[HSE06 hybrid DFT] monoclinic LuBi(BO₃)₂ (#11): calculated band gap = 4.90 eV
[DD-RSH-CAM with spin-orbit coupling] vacancy-ordered double perovskite cesium hexabromotellurate: calculated band gap = 3.29 eV [expt.: optical gap = 1.9 eV (powder, absorption edge)]
[HSE06 hybrid DFT] CuGaI4 (I-4): calculated band gap = 2.76 eV
[HSE06 hybrid DFT] defect chalcopyrite cadmium gallium sulfide (#82): calculated band gap = 3.37 eV [expt.: band gap = 3.44 eV (298 K, direct; nature of gap disputed, absorption)]
[HSEsol] tetragonal MgZnTe₂ (#115): calculated band gap = 2.58 eV
[HSE06 hybrid DFT] trigonal thallium aluminum molybdate (#164): calculated band gap = 5.25 eV
[HSE06 hybrid DFT] orthorhombic NaLuHf₂O₆ (#26): calculated band gap = 6.57 eV
[HSE06 hybrid DFT] monoclinic iron orthotantalate (#13): calculated band gap = 4.04 eV
[GGA-PBE] monoclinic gadolinium oxide hydroxide (#11): calculated band gap = 3.38 eV
[r2SCAN meta-GGA] tetragonal Y₂Au₅In (#123): calculated band gap = 0.00 eV
[HSE06 hybrid DFT] cubic indium zinc sulfide: calculated band gap = 2.44 eV [expt.: band gap = 2.4 eV (spinel, 80 K, photoluminescence and resonant Raman)]
[HSE06 hybrid DFT] monoclinic CaBeAs₂ (#11): calculated band gap = 0.00 eV
[evGW0] tetragonal LiF·2H₂O (#84): calculated band gap = 10.90 eV
[HSEsol] tetragonal LiCd₂AlS₄ (#121): calculated band gap = 3.37 eV
[r²SCAN+rVV10] rhombohedral Li₂HgSc₂Te₅ (#160): calculated band gap = 0.07 eV
[DD-r²SCANH with spin-orbit coupling] orthorhombic LuTeF (#62): calculated band gap = 2.88 eV
[r²SCANh] orthorhombic LaBiO₂Cl₂ (#51): calculated band gap = 5.03 eV
[r²SCAN+rVV10] CsMn2Cl6 (P21/m): calculated band gap = 0.00 eV
[HSE06 hybrid DFT] cubic rubidium hexafluorobismuthate (#225): calculated band gap = 5.72 eV
[HSE06 hybrid DFT] tetragonal disilver fluoride (#115): calculated band gap = 0.00 eV [expt.: Ag2F (hexagonal, P-3m1): band gap = 0 eV (a metal, no gap)]
[r2SCAN meta-GGA] tetragonal LaRuAuP₂ (#129): calculated band gap = 0.00 eV
[HSE06 hybrid DFT] LiMoSe2 (P-1): calculated band gap = 1.30 eV
[r²SCAN+rVV10] CsTl4I5 (P4/mmm): calculated band gap = 2.15 eV
[HSE06 hybrid DFT] monoclinic Li₆SiS₄I₂ (#4): calculated band gap = 4.88 eV